Computed values

| crystal | space group | case | method | remark | magnetic moment [μB per atom] | lab value |
|---|---|---|---|---|---|---|
| V$_2$CoNiSi$_2$ | No. 160 | - | SCAN | - | 0.17 | - |
| LaMnCo | No. 74 | - | DFT-PBE | - | 1.04 | - |
| ZrVS$_4$ | No. 187 | -0.5% biaxial strain in the (0001) plane | HSE03 | - | 0.17 | - |
| MoFeNi$_2$ | No. 47 | +2% biaxial strain in the (001) plane | DFT-PBEsol | - | 0.00 | - |
| Na$_5$MnO$_5$ | No. 15 | spins alternating (001) planes | PBE+U | - | 0.00 | - |
| Co$_2$PtPd | No. 65 | +2% uniaxial strain along [001] | DFT-PBE | - | 1.14 | - |
| KFe$_2$BiAs | No. 107 | +2.25% biaxial strain in the (100) plane | WC | - | 0.81 | - |
| FeCo$_2$CSn | No. 123 | - | DFT-PBEsol | - | 0.46 | - |
| TiCo | Pm-3m | - | vdW-DF-cx | - | 0.30 | - |
| OsFeNi6 | C2/m | - | DFT-r2SCAN | - | 0.93 | - |
| Cu3Au-type Ni$_3$Pt | - | - | DFT-PBE | - | 0.63 | saturation moment per atom = 0.38 μB (Cu3Au type (L1_2), ordered, annealed, ordered; extrapolated to 0 K) |
| FeCo2Ni | P4mm | - | WC | - | 1.62 | - |
| Ba$_2$NdNbO$_6$ | No. 12 | - | DFT-PBEsol | - | 0.30 | - |
| ReTe$_2$ | No. 205 | - | DFT-PBE | - | 0.25 | - |
| Fe7Co4Ni3 | Pm | +2.25% shear strain between [001] and [010] | DFT-PBE | - | 1.87 | - |
| CaFe2S4 | I41/amd | - | DFT-PBE | - | 0.00 | - |
| Fe$_3$Co$_2$Pt | No. 123 | - | DFT (LDA) | - | 1.99 | - |
| WVO$_4$ | No. 14 | spins ferromagnetic | PBE+U | - | 0.37 | - |
| CoPd | No. 123 | spins alternating (110) planes | DFT-PBE | - | 0.00 | CoPd (Fm-3m): saturation moment per atom = 1.16 μB (extrapolated to 0 K and infinite field, magnetic induction) |
| TaRu$_3$N$_4$ | No. 164 | - | DFT-PBE | doubtful | 0.05 | - |
| MnPSe$_3$ | No. 12 | - | DFT-PBE | - | 0.93 | - |
| C14 Laves phase NbFe$_2$ | - | -1.5% biaxial strain in the (0001) plane | TPSS | doubtful | 0.15 | - |
| RuFe2Pd | P4/mmm | at 4 GPa | DFT-r2SCAN | doubtful | 0.00 | - |
| TaTi$_2$VO$_8$ | No. 47 | - | SCAN | - | 0.16 | - |
| NiWO$_4$ | No. 13 | +1% uniaxial strain along [100] | DFT-r2SCAN | not the ground state | 0.33 | - |
| Fe$_5$Co$_4$Pd | No. 123 | +1% biaxial strain in the (001) plane | vdW-DF-C09 | - | 2.13 | - |
| AgCrS$_2$ | No. 164 | - | HSEsol | - | 0.75 | - |
| CoZnTe$_2$ | No. 115 | -1.5% biaxial strain in the (001) plane | PBEsol+U | - | 0.00 | - |
| Pb$_2$RuTaO$_6$ | No. 25 | - | DFT-PBE | - | 0.10 | - |
| Sr2MnS4 | I4/mmm | +1.2% biaxial strain in the (001) plane | WC | - | 0.46 | - |
| FePd | No. 221 | - | rSCAN | not the ground state | 1.79 | FePd (alloy, Fm-3m): saturation moment per atom = 1.685 μB (magnetic induction) |
| CuZnSn2O6 | R3 | at 16 GPa | DFT-r2SCAN | - | 0.10 | - |